optB88-vdW run on Heusler MgNi₂In, ε_biax = +1.5% in the (001) plane, all other strains zero finished: density of states at the Fermi level = 0.606 states/eV per atom, Fermi velocity averaged over the Fermi surface = 5.859 10⁵ m/s, energy difference ΔE with respect to the unstrained lattice = 5.594 meV per atom, average of the two in-plane principal stresses (tension taken as positive) = 3.798 GPa
WC run on VTiCN in R3m, #160, -1.2% [0001] uniaxial strain finished: theoretical electronic band gap = 0.00 eV
rigid-ion Morse (force field) run on SrCaSn2O6 in P4/mmm finished: lowest optical phonon frequency at Γ (imaginary shown as negative) = -36.23 cm^-1
PET-OMat-S (machine-learned potential) run on InGaPAs in R3m, #160, biaxially strained by -1% in the (0001) plane finished: energy difference ΔE with respect to the unstrained lattice = 1.877 meV per atom, average of the two in-plane principal stresses (tension taken as positive) = -1.229 GPa
DFT (PBEsol) run on Co2NiAg in P3m1, +0.5% uniaxial strain along [0001] finished: N(E) within ~0.2 eV of EF = 1.076 states/eV per atom, DOS spin polarization near EF = -69.45 %, highest spin magnetic moment among all atomic sites = 1.679 μB, energy difference ΔE with respect to the unstrained lattice = 0.226 meV per atom, uniaxial normal stress (compression negative) = 1.244 GPa
DFT (PBE) run on Pt₂Si₃ in P6₃/mmc, #194, biaxially strained by -2.25% in the (0001) plane finished: lattice parameter along the a axis = 3.852 angstrom, unit-cell edge length c = 12.28 angstrom, ρ_calc = 9.982 g/cc, mean nearest-neighbour distance = 2.452 angstrom, shortest Pt–X distance (X in the first shell) = 2.411 angstrom, longest Pt–X distance (X = first-shell neighbor) = 2.746 angstrom; vs expt.: Pt2Si3 (P63/mmc): a = 3.841, c = 11.924 Å (film, X-ray diffraction)
DFT (r2SCAN) run on HfPtSi in Pnma, #62, biaxially strained by +1.5% in the (001) plane finished: theoretical electronic band gap = 0.00 eV
hybrid DFT (HSE06) run on Ge7Si3 in R3m finished: theoretical direct gap Eg,dir = 1.095 eV
PBE+D3(BJ) run on Bi₃InS₃Se₃ in R3m, #160 finished: CBM effective mass = 0.18 m₀
DFT (PBEsol) run on Ca2NbSnO6 in P4/mmm finished: N(E) within ~0.2 eV of EF = 0.335 states/eV per atom
DFT (LDA) run on CsLaTe₂ in R3̄m, #166 finished: θD^el = 170.9 K
DFT (LDA) run on CsHgAs₃O₆ in R3, #146 finished: CBM effective mass = 0.98 m₀
DFT (PBEsol) run on ordered Ge₀.₉Si₀.₁ in R3m, #160 finished: V/N = 22.5 A^3/atom
PET-MAD-S 1.6 (machine-learned potential) run on YSc5N6 in Pmmm, +0.8% biaxial strain in the (001) plane finished: energy difference ΔE with respect to the unstrained lattice = 2.032 meV per atom, average of the two in-plane principal stresses (tension taken as positive) = 3.381 GPa
DFT (PBE) run on Ti₂Ag in P6₃/mmc, #194, in the unit cell of Ti₂Ga finished: mean nearest-neighbour distance = 2.654 angstrom, ⟨dNN⟩ (Ag site, 11-fold coordination) = 2.819 angstrom
PBE+U run on AgCdNiF₆ in P3̄1c, #163 finished: highest spin magnetic moment among all atomic sites = 1.840 μB
DFT (PBEsol) run on ordered Hf₀.₂₅Zr₀.₇₅Se₂ in Amm2, #38 (remark: doubtful: the gap is so narrow that the bands may be inverted) finished: CBM effective mass = 0.52 m₀
DFT (PBE) run on Nb7Co6B2C6 in P6/m finished: V/N = 11.4 A^3/atom
DFT (PBEsol) run on columbite-type tin dioxide finished: theoretical electronic band gap = 1.21 eV; vs expt.: SnO2 (Pbcn): band gap = 3.74 eV (film, optical transmission)
DFT (PBE) run on InAgZr₂O₆ in I4̄2m, #121 finished: heat of formation = -2.27 eV per atom
SevenNet-0 (machine-learned potential) run on ZrSiC2 in P63mc (remark: without LO-TO splitting) finished: highest optical phonon frequency at Γ = 820 cm^-1
GFN1-xTB (tight binding) run on ordered Ge₀.₂₅Si₀.₇₅ in P4̄m2, #115 finished: K0 = 81 GPa
DFT (PBE) run on MgCdGe₂O₆ in R3, #146 finished: lattice parameter along the a axis = 5.113 angstrom, unit-cell edge length c = 14.46 angstrom, ρ_calc = 5.751 g/cc, mean nearest-neighbour distance = 1.955 angstrom
MACE-MPA-0 (machine-learned potential) run on FeNi₂ in Cmcm, #63 finished: K0 = 193 GPa